{"compound": "Ag1 Pd1", "space_group": "Pmmn, #59", "system": "2/2 SL", "method": "PBE", "volume per atom [Å³/atom]": 16.4}
{"compound": "Co1 Fe2 Ni2", "space_group": "P4/n, #85", "system": "2/2 SL", "method": "PBEsol", "ρ [g/cm^3]": 8.841, "avg. NN distance rNN [angstrom]": 2.393, "length of lattice vector a [angstrom]": 6.400, "c-axis lattice parameter [angstrom]": 5.282, "mean Fe–neighbor distance (8 nearest neighbors) [angstrom]": 2.423, "mean Ni–neighbor distance (8 nearest neighbors) [angstrom]": 2.417}
{"compound": "InGaSSe", "system": "sheet, two layers, parallel, Se over Ga", "method": "CHGNet 0.3.0+D3(BJ) (machine-learned potential)", "binding energy per unit area between the two layers [J m-2]": 0.404}
{"compound": "Ag1 Cs1 O1", "space_group": "Cmcm, #63", "method": "PBE", "volume per atom [Å³/atom]": 31.9, "measured": "Ag1 Cs1 O1 (I4/m): volume 27.01 Å³/atom (diffraction)"}
{"compound": "ScAu3", "space_group": "P63/mmc", "method": "r2SCAN", "ΔHf [eV/atom]": -0.64}
{"compound": "Cd1 S1 Se1 Zn1", "space_group": "P-4m2, #115", "system": "4/4 SL", "method": "HSE06@PBE", "calculated bandgap [eV]": 1.77, "measured": "Cd0.5Zn0.5S0.5Se0.5 (wurtzite, P63mc): band gap 2.45 eV (film, 300 K, optical transmission)"}
{"compound": "CoCuAs4", "space_group": "P-1", "method": "PBE", "length of lattice vector a [angstrom]": 3.600, "cell length b [angstrom]": 5.171, "c-axis lattice parameter [angstrom]": 6.056, "ρ [g/cm^3]": 6.594, "avg. NN distance rNN [angstrom]": 2.353, "mean As–neighbor distance (4 nearest neighbors) [angstrom]": 2.435}
{"compound": "Co2Ni2SiGe3", "space_group": "P1", "system": "2 + 2 superlattice", "method": "PBEsol", "calculated bandgap [eV]": 0.00}
{"compound": "germanium(IV) selenide (GeSe2)", "system": "sheet, 2L, parallel orientation, Se eclipsing Se", "method": "PBE+D3(BJ)", "binding energy per unit area between the two layers [J m-2]": 0.238}
{"compound": "antifluorite dimagnesium germanide", "space_group": "Fm-3m, #225", "method": "PET-MAD-S 1.6 (machine-learned potential)", "ΔHf [eV/atom]": -0.36, "measured": "formation enthalpy -0.4 eV/atom (most negative of the published measurements)"}
{"compound": "InSbSe2Te", "system": "sheet, two layers, parallel, Te over Se", "method": "RPBE+D3", "remark": "doubtful", "VBM depth below vacuum [eV]": 5.56}
{"compound": "tungsten(IV) telluride (WTe2)", "system": "sheet, double layer, 180° relative rotation, Te facing a hollow of the other layer", "method": "LDA", "VBM depth below vacuum [eV]": 4.96}